First-principles data

orthorhombic Mg5CrSi6O18 (Ima2), distant pair by r²SCAN+rVV10 (remark: doubtful: it includes the strain energy of another functional's geometry) => pair interaction energy (negative = attractive) -0.025 eV
tetragonal LaMnFeSi2 (I-4m2), (100) face, 4.0 Å thick film by r2SCAN => surface energy per unit area 1.50 J m-2
rhombohedral LiAuH2 (R-3m) by PET-OMAD-S (machine-learned potential) => elastic stiffness constant C44 18.60 GPa, Poisson's ratio νH in the Hill approximation 0.315, isotropic aggregate VP 2.839 km s⁻¹, transverse sound velocity vt of the polycrystalline aggregate 1.475 km s⁻¹, elastic Debye temperature θD 227.8 K
hexagonal Hf2Si (dihafnium silicide) (P-62m), (10-10) face, 18.8 Å thick film by HSE06 (remark: doubtful: it includes the strain energy of another functional's geometry) => surface energy per unit area 2.31 J m-2
L12-ordered Fe3Pt, (311) face, 6.6 Å thick film by HSE06 => computed bandgap 0.00 eV
Cd3Zn3S4Se2 (Cm) by PBEsol => volume per atom 22.8 Å^3/atom
λ-manganese dioxide, neutral O vacancy, 24-atom supercell by HSE06 (remark: not the ground state; doubtful) => computed maximum bandgap in the neighbourhood of the Fermi energy 1.009 eV; vs measured: undoped MnO2 (P42/mnm): band gap 0.26 eV (powder)
monoclinic Ba3Sr3BiSb2Cl3 (Cm) by rev-vdW-DF2 (remark: doubtful: it includes the strain energy of another functional's geometry) => ΔHf -1.62 eV atom⁻¹
orthorhombic Cd3S2Te (Fdd2), I atom occupying a S lattice site (site 3 of 3), 1 out of 8 by r2SCAN => a 8.743 Å, lattice constant b 26.37 Å, c 12.40 Å, ⟨d⟩ from the doped site to its 4 NNs 3.058 Å, lattice volume change on a per-atom basis 5.150 %
In2AlSb3 (Pmmn), (100) surface, 7.5 Å film by SOGGA => E_vac − EF 4.00 eV
cubic ZrRhZnIn (F-43m), (110) face, 6.9 Å thick film by HSE06 => DOS near EF (about ±0.2 eV) 0.530 states/eV per atom
Sn5S6Se4, sheet by LDA => ionisation energy 6.59 eV